* InScO [#166]: r²SCAN cell volume per atom 17.7 Å3/atom
* H-type La2Si2O7 [#2]: HSE06 cell volume per atom 13.3 Å3/atom; vs observed: volume = 13.17 Å³/atom (diffraction)